Simulation summary

crystal; space group; system; method; remark; result; experiment
ZrV5W2; I4/mmm, no. 139; -; HSE06 hybrid DFT; -; volume per atom 14.7 Å³ per atom; -
BaCa2S3; Immm; -; PET-OMAD-S (machine-learned potential); -; E_f -2.06 eV/atom; -
Ga3AlSbAs3; Pmm2, no. 25; -; DFT (PBEsol); without LO-TO splitting; highest optical phonon frequency at Γ 342 cm^-1; -
WGe; P4/nmm; -; r2SCAN meta-GGA; -; lowest zone-center optical phonon frequency (negative if imaginary) 142.2 cm^-1; -
ZnAlGaSe3Te; P1, no. 1; -; DFT (PBEsol); -; total (electronic + ionic) dielectric constant 10.7; -
ordered MgSi0.5Sn0.5; I4/mmm, no. 139; -; PET-MAD-S 1.6 (machine-learned potential); without LO-TO splitting; highest optical phonon frequency at Γ 249 cm^-1; -
Zr3HfN4; Pmm2; -; r2SCAN meta-GGA; -; "theoretical density 8.831 g cm⁻³; mean nearest-neighbour distance 2.278 Å; unit-cell parameter a 3.175 Å; unit-cell parameter b 5.471 Å; lattice parameter c 5.501 Å; Hf-site bond length averaged over the 6 nearest neighbours 2.271 Å"; -
BaSrTa2N2Se4; I4mm; -; DFT-LDA; -; calculated band gap 0.00 eV; -
cobalt distannide; Fm-3m, no. 225; +1% biaxial strain in the (001) plane; SCAN+rVV10; -; "average DOS within approximately ±0.2 eV of the Fermi level 0.555 states/eV per atom; average Fermi velocity 5.873 10⁵ m/s; E(ε) − E(0) 3.337 meV/atom; mean in-plane stress (negative in compression) 1.972 GPa"; -
CaGeF6; R-3m, no. 166; -; SevenNet-0 (machine-learned potential); -; ΔE relative to R-3 106.3 meV/atom; -
La2Au4Zn3Cd; C222, no. 21; -; WC; doubtful: it includes the strain energy of another functional's geometry; enthalpy of mixing ΔH_mix from the I4/mmm end members LaAu2Zn2 and LaAu2Cd2 5.845 meV/atom; -
SrAgPO4; I-4, no. 82; -; r²SCAN+D3(BJ); without LO-TO splitting; highest optical phonon frequency at Γ 1014 cm^-1; -
LiCa4Ga3N6; Im-3m; -; SCAN; -; calculated lowest direct bandgap 1.603 eV; -
ordered SrTe0.25Se0.75; P4/mmm, no. 123; -; MS-PBEl; -; E_f -2.04 eV/atom; -
Hf5Cd; P4/mmm, no. 123; -1% uniaxial strain along [100]; TM; -; volume per atom 21.4 Å³ per atom; -
CsZn2BO3Cl2; R32, no. 155; -1% biaxial strain in the (0001) plane; r2SCAN meta-GGA; without LO-TO splitting; highest optical phonon frequency at Γ 1272 cm^-1; -
Hf3TaO; Pm-3m, no. 221; +1.5% uniaxial strain along [110]; OFR2; -; volume per atom 17.2 Å³ per atom; -
AgTl4AlSe8; P-42m; -; DFT (PBEsol); -; volume per atom 28.2 Å³ per atom; -
Sc2NS; P63/mmc; -; PET-OMat-S (machine-learned potential); -; E_f -1.92 eV/atom; -
In3GaAl2P4As2; Cm, no. 8; -; DFT (PBEsol); -; "theoretical Vickers hardness (Hv, empirical model) 5.570 GPa; isotropic aggregate VP 5.253 km s⁻¹; polycrystalline shear wave velocity 2.907 km s⁻¹; θD from the mean sound velocity 336.5 K"; -
ordered Al0.75In0.25Se2; Cm, no. 8; -; PBEsol+D3(BJ); doubtful: it includes the strain energy of another functional's geometry; enthalpy of mixing ΔH_mix from the C2/m end members InSe2 and AlSe2 17.55 meV/atom; -
WC-type niobium nitride; P-6m2, no. 187; -; SOGGA; without LO-TO splitting; highest optical phonon frequency at Γ 557 cm^-1; -
Ca2ZnO3; Pnma; -; r²SCAN+D3(BJ)-ATM; -; "lowest zone-center optical phonon frequency (negative if imaginary) 79.61 cm^-1; ⟨ε∞⟩ 3.800; long-wavelength refractive index n∞ averaged over polarisation directions 1.949"; -
MgZnGeS4; I-4, no. 82; -; HSE06 hybrid DFT; -; calculated band gap 3.60 eV; -
ZnS; P63mc; -; PET-OMAD-S (machine-learned potential); -; volume per atom 19.2 Å³ per atom; volume = 19.78 Å³/atom (16-layer polytype, diffraction)
Cu2HfAs2; P-3m1, no. 164; -; HSE06 hybrid DFT; -; calculated band gap 0.00 eV; -
HfRh2Pd; P4/mmm, no. 123; -; r2SCAN meta-GGA; -; "theoretical density 13.37 g cm⁻³; mean nearest-neighbour distance 2.769 Å; unit-cell parameter a 3.977 Å; lattice parameter c 3.854 Å; Hf-site bond length averaged over the 12 nearest neighbours 2.784 Å"; -
Rh4Ni; I4/m, no. 87; at 10 GPa; DFT-LDA; -; average DOS within approximately ±0.2 eV of the Fermi level 1.367 states/eV per atom; -
Ti3Pt3Ge2Sn; I-4m2, no. 119; -; DFT (PBEsol); without LO-TO splitting; highest optical phonon frequency at Γ 285 cm^-1; -
Cd4SSe2Te; P3m1; -; Stillinger-Weber (force field); -; volume per atom 28.4 Å³ per atom; -
antimony phosphate; Cmcm, no. 63; -; DFT (PBEsol); -; "⟨ε∞⟩ 4.129; long-wavelength refractive index n∞ averaged over polarisation directions 2.032"; -
KNaCdTe2; I-4m2; -; DFT (PBEsol); doubtful; total (electronic + ionic) dielectric constant 17.0; -